formula  symmetry  system  functional  maximum site-projected spin moment [Bohr magnetons]  experimental value
Li2CdCoF7  Ima2  -  PBE+U  3.270  -
CoV2Cu3O6  C2  -  r2SCAN meta-GGA  2.640  -
Na3VF7  P4/mbm  -  PBE+U  0.980  -
RbNiCl3  P63/mmc  -  HSE06 hybrid DFT  1.625  ordered moment = 1.2 μB (for Ni, neutron diffraction)
beta-V2Mn2O7  -  -  r2SCAN meta-GGA  4.440  V2Mn2O7 (alpha, triclinic, P-1): ordered moment = 5.19 μB (single crystal, for Mn, 4 K, single-crystal neutron diffraction refinement)
V2WHfO8  P2  -  HSE03  1.532  -
MnHgTe2  P-4m2  -  HSE03  4.420  -
Y2Mn6Fe11  R-3m  -  GGA-PBE  2.210  -
rutile FeF2  P42/mnm  -  revPBE  3.482  ordered moment = 4 μB (for Fe, 23 K)
PbVO3  P4mm  spins ferromagnetic  r2SCAN meta-GGA  1.000  -
inverse Heusler CoTi2Si  -  ε_biax = +1% in the (001) plane  r2SCAN meta-GGA  1.414  -
CoC2N2S2  -  2D sheet, +6% in-plane uniaxial strain perpendicular to the shortest lattice vector  HSE03  0.925  -